r²SCAN predicts that As2Ba3O8 (R-3m) has a crystal density of 5.57 g/cm3, an energy relative to the most stable decomposition products of -171 meV/atom and a cohesive energy of the solid of 5.18 eV per atom. Experimentally, it has a density of 5.6 g/cm³ (trigonal).
PBE0 predicts that B2CaS4 (I-4) has a net spin moment of 0.00 μ_B/atom.
r²SCAN+D4 gives AuBrI2 (P-1) a V/N of 35.6 Å3/atom.
a learned potential, which relaxed it where DFT didn't gives BiLuSSeTe (Pnma) a relaxed volume (MLIP only) of 26.32 Å3/atom, a ΔE_f (MLIP-only relaxation) of -1.159 eV per atom and an energy above the convex hull after relaxation with a machine-learned potential alone of 111 meV/atom.
r²SCAN predicts that O6PaTh2 (I4/mmm) has a crystal density of 10.17 g/cm3, an energy relative to the most stable decomposition products of 13 meV/atom, a cohesive energy of the solid of 7.98 eV per atom and a Fermi-level density of states of 0.16 per eV per atom.
GGA-PBE predicts that SrSi6N8 (Imm2) has a V/N of 12.0 Å3/atom. In the lab, it shows a volume of 11.64 Å³/atom (diffraction).
r²SCAN+rVV10 predicts that CeF8Hg2 (I-42m) has a V/N of 15.2 Å3/atom.
r²SCAN+rVV10 gives Br3SeW (C2/m) a crystal density of 6.25 g/cm3, an energy relative to the most stable decomposition products of -10 meV/atom and a cohesive energy of the solid of 3.68 eV per atom.